{"formula": "AlN2Y", "sg": "#166", "xc": "PBE", "electron effective mass [m_e]": 0.32}
{"formula": "Cd4SeTe3", "sg": "#160", "xc": "optB88-vdW", "volume [Å³/atom]": 35}
{"formula": "AsBIn2P2", "sg": "#44", "xc": "PBEsol", "shear modulus (Hill average) [GPa]": 44.68, "Young's modulus (Hill average) [GPa]": 113.1, "Poisson's ratio (Hill average)": 0.266, "Vickers hardness (empirical estimate) [GPa]": 6.746, "longitudinal speed of sound in a polycrystal [km/s]": 5.276}
{"formula": "BaSrHfPbO6", "sg": "F-43m", "xc": "PBE", "formation energy [eV/atom]": -2.5}
{"formula": "Cl2Fe2O5Sr3", "sg": "#139", "case": "same cell size and shape as Sr3Fe2O5Br2", "xc": "PBE", "density of states within about 0.4 eV of the Fermi level [states/eV per atom]": 0.277, "spin polarisation near the Fermi level [%]": -30.74, "largest spin moment on one atom [μB]": 3.660, "experiment": "unstrained Cl2Fe2O5Sr3 (I4/mmm): ordered moment 4.4 μB (for Fe, neutron powder diffraction at low temperature)"}
{"formula": "S8Sn3Ti", "sg": "#166", "xc": "LDA", "bulk modulus [GPa]": 47}
{"formula": "C3Si6Sn", "sg": "#8", "xc": "PW91", "remark": "doubtful: it includes the strain energy of another functional's geometry", "formation energy [eV/atom]": 0.5}
{"formula": "GaN4Sc2Y", "sg": "#139", "xc": "PBEsol", "bulk modulus [GPa]": 195}
{"formula": "Al6N8SiZn", "sg": "#6", "case": "(010) in-plane biaxial strain of -1.5%", "xc": "PET-OMat-S (machine-learned potential)", "volume [Å³/atom]": 10}
{"formula": "fluorite-type Al2Cu", "sg": "Fm-3m", "case": "+1.5% biaxial strain in the (001) plane", "xc": "SCAN", "density of states within about 0.2 eV of the Fermi level [states/eV per atom]": 0.271, "mean Fermi velocity [10⁵ m/s]": 11.77}
{"formula": "CdSe", "sg": "#225", "xc": "PW91", "volume [Å³/atom]": 24, "experiment": "CdSe (P63mc): volume 28.05 Å³/atom (diffraction)"}
{"formula": "B7InN8", "sg": "#38", "xc": "PET-OMAD-S+D3(BJ) (machine-learned potential)", "volume [Å³/atom]": 10}
{"formula": "Fe3Pt2Ni5", "sg": "C2/m", "case": "+4.5% biaxial strain in the (001) plane, other dimensions held", "xc": "LDA", "magnetic moment [μB/atom]": 1.3}
{"formula": "I2Sn", "case": "freestanding sheet", "xc": "PBE", "lowest optical phonon at the zone centre (negative if imaginary) [cm⁻¹]": 56.51}
{"formula": "Co3NiSi8", "sg": "#65", "xc": "revPBE", "density of states within about 0.4 eV of the Fermi level [states/eV per atom]": 0.284}
{"formula": "As2MnNi", "sg": "#164", "case": "(0001) in-plane biaxial strain of -1.2%", "xc": "optB88-vdW", "remark": "not the ground state", "magnetic moment [μB/atom]": 0.6}
{"formula": "HfTi3O8", "sg": "C2/m", "case": "+1.5% uniaxial strain along [001], other dimensions held", "xc": "HSE06", "calculated smallest direct gap [eV]": 3.438}
{"formula": "BiGaGeS4", "sg": "#119", "case": "pressure: 1 GPa", "xc": "PBE", "volume [Å³/atom]": 22}
{"formula": "Ge6WZr2", "sg": "#21", "xc": "PBE", "density of states within about 0.2 eV of the Fermi level [states/eV per atom]": 0.269}
{"formula": "Y3TiO6", "sg": "P-62m", "case": "+2% biaxial strain in the (0001) plane, other dimensions held", "xc": "HSE03", "magnetic moment [μB/atom]": 0.1}
{"formula": "C8HfSi7", "sg": "#160", "xc": "r2SCAN", "volume [Å³/atom]": 11}
{"formula": "AsIn2P", "sg": "#115", "case": "(001) in-plane biaxial strain of +2.4%", "xc": "r2SCAN", "energy relative to the unstrained cell [meV/atom]": 7.942, "mean in-plane stress, positive in tension [GPa]": 1.911}
{"formula": "Pb3S5Sn2", "sg": "#12", "case": "under +1.12% shear between [100] and [010]", "xc": "r2SCAN", "remark": "doubtful: the cells may differ in a second way, such as a distortion that only some of them made, so their differences needn't come from the stated change", "shortest distance from Sn to its first shell of neighbours [Å]": 2.631}
{"formula": "B6Sr", "sg": "#221", "xc": "PET-OMat-S (machine-learned potential)", "volume [Å³/atom]": 11}